Simulation summary

tetragonal AlScGaN₃ (I4mm), (110) surface, 8.6 Å thick film
functional: GGA-PBE
remark: doubtful: it includes the strain energy of another functional's geometry
γ_surf: 0.8 J m⁻²

hexagonal Cu₂CdSn (P6̄m2)
functional: GGA-PBE
heat of formation: 0.1 eV/atom

W2Mo3S3Se7 (Cm), Cl substituting for S (site 3 of 3), 1 in 6
functional: GGA-PBEsol
remark: doubtful: the moment doesn't fit the electron count, so bands are partly filled on this k-mesh
net spin magnetization integrated over the cell: 0.534 Bohr magnetons
largest local spin magnetic moment μ_spin: 0.308 Bohr magnetons

trigonal CdCu₃O₄ (P3m1)
functional: r²SCAN
N(E) within ~0.4 eV of EF: 0.636 states/eV per atom
spin polarization ratio near the Fermi energy: -72.04 %
largest local spin magnetic moment μ_spin: 0.633 Bohr magnetons

ZnO (P42/mnm), (100) surface, 8.3 Å film
functional: GGA-PBEsol
γ_surf: 0.7 J m⁻²

trigonal ordered Mg₀.₅Zn₀.₅Te (P3m1), (112̄0) surface, 6.6 Å thick film
functional: HSE06@PBE
calculated Eg^dir: 3.158 eV

low cristobalite (SiO₂)
functional: GGA-PBE
lattice parameter a: 5.067 Å
cell parameter along the c axis: 7.065 Å
observed: a = 4.969, c = 6.926 Å (powder, 303 K, diffraction)

rocksalt NaBr (Fm3̄m), (110) surface, 4.2 Å thick film
functional: DFT-LDA
E_vac − E_VBM: 6.3 eV

rhombohedral HfTaCN (R3m), neutral Hᵢ defect, 28 atoms per supercell
functional: DFT-LDA
N(E) within ~0.4 eV of EF: 0.281 states/eV per atom

zinc-blende CdS (F-43m), (110) surface, 12.5 Å film
functional: GGA-PBEsol
avg. NN distance rNN: 2.485 Å
extent of the slab's atomic coordinates along the surface normal: 10.66 Å
closest atom–atom distance: 2.453 Å

monoclinic RuRh (C2/m), (001) surface, 12.3 Å thick film
functional: GGA-PBEsol
work function: 5.1 eV

monoclinic ordered In₀.₅Al₀.₅S₀.₃₇₅Se₀.₆₂₅ (Pm)
functional: PBE+D3(BJ)
remark: doubtful
conduction-band effective mass: 0.20 m_e

trigonal ordered W₀.₅Mo₀.₅Al₅ (P312), neutral Mo_Al defect (site 2 of 5), 48 atoms per supercell
functional: GGA-PBE
N(E) within ~0.4 eV of EF: 0.268 states/eV per atom

tetragonal ThPt₂Si₂ (P4/nmm), neutral Siᵢ defect, 30-site supercell, all Δμ = 0 relative to the elemental phases
functional: GGA-PBEsol
E_form: 3.4 eV

GeSe, Al substituting for Ge in a sheet, 12.5% Al
functional: HSE
calculated widest gap in the density of states around EF: 0.617 eV
calculated electronic gap between occupied and empty levels: 0.000 eV

monoclinic Mg₅ZnO₆ (C2/m), Cu_Mg defect (site 2 of 3), doped with 20% copper
functional: revTPSS
net spin magnetization integrated over the cell: 1 Bohr magnetons
largest local spin magnetic moment μ_spin: 0.607 Bohr magnetons

orthorhombic RuB₂ (Pmmn), P_B defect, 1 in every 16 substituted
functional: GGA-PBEsol
lattice parameter a: 2.892 Å
length of lattice vector b: 4.701 Å
cell parameter along the c axis: 4.049 Å
avg. dopant–NN distance (3 neighbors): 2.034 Å
change in cell volume per atom: 3.674 %

BaHfSe₆, 2D sheet
functional: GGA-PBEsol
remark: doubtful
N(E) within ~0.4 eV of EF: 0.352 states/eV per atom

L12 Ni₃Fe (Pm3̄m), (111) surface, 4.0 Å thick film
functional: GGA-PBEsol
remark: doubtful
spin polarization ratio near the Fermi energy: -74.09 %

Al3Sb2P (Cmc21), (110) surface, 12.5 Å film
functional: GGA-PBEsol
E_vac − E_VBM: 5.2 eV

monoclinic ordered Hf₀.₅Zr₀.₅Se₁.₅S₁.₅ (Pm), As_S defect (site 3 of 3), 1 in every 12 substituted
functional: DFT-LDA
remark: doubtful: it includes the strain energy of another functional's geometry
energy of substitution: 2.3 eV

trigonal ordered ZnS₀.₅Se₀.₅ (P3m1), Ga_Zn defect (next to 3 S and 1 Se), 1 in every 18 substituted
functional: GGA-PBEsol
remark: doubtful
net spin magnetization integrated over the cell: 0.332 Bohr magnetons
largest local spin magnetic moment μ_spin: 0.071 Bohr magnetons

trigonal CoNi₂Si₆ (P3̄m1)
functional: GGA-PBEsol
lattice parameter a: 3.783 Å
cell parameter along the c axis: 9.244 Å
theoretical density: 4.998 g cm⁻³
avg. NN distance rNN: 2.292 Å
closest atom–atom distance: 2.264 Å

orthorhombic ordered Al₀.₅Ga₀.₅N (Pmn2₁)
functional: PET-OMat-S (machine-learned potential)
maximum zone-centre vibrational frequency of the computational cell: 702.9 1/cm

alpha-CsHF₂
functional: RPBE
heat of formation: -2.4 eV/atom
observed: formation enthalpy -923.8 kJ/mol (single crystal, 298 K)

tetragonal ordered Zr₀.₂₅Ti₀.₇₅N (P4/mmm), (110) surface, 10.8 Å thick film
functional: GGA-PBEsol
avg. NN distance rNN: 2.071 Å
extent of the slab's atomic coordinates along the surface normal: 8.967 Å
closest atom–atom distance: 1.984 Å

In4GaBi5 (I-4m2), (100) surface, 7.2 Å film
functional: r²SCAN
conduction band minimum below the vacuum level: 4.2 eV

orthorhombic WGeSi (Ibam), (100) surface, 4.0 Å thick film
functional: MACE-MPA-0 (machine-learned potential)
γ_surf: 1.6 J m⁻²

matlockite-type PbFBr
functional: rev-vdW-DF2
remark: doubtful: it includes the strain energy of another functional's geometry
heat of formation: -1.9 eV/atom

tetragonal KLiTe (P4/nmm), neutral V_Te defect, -1% biaxial strain in the (001) plane, 24-atom supercell
functional: LAK
calculated widest gap in the density of states around EF: 1.514 eV
calculated electronic gap between occupied and empty levels: 1.072 eV

In2GaAs3 (F222)
functional: HSE
calculated energy band gap: 0.3 eV

monoclinic ordered MoSi₀.₅Ge₀.₅ (P2₁), (100) surface, 9.9 Å thick film
functional: GGA-PBEsol
N(E) within ~0.2 eV of EF: 0.759 states/eV per atom